Formula & Theory & Result & observed \\
\hline
clathrate-I Ba₄Au₃Ge₂₀ & revPBE & lattice constant a 11.053 angstrom & a = 10.799 Å (diffraction) \\
orthorhombic PdS₂ & OFR2 & formation enthalpy -0.33 eV per atom & formation enthalpy = -81 kJ/mol (298 K, thermochemical tables) \\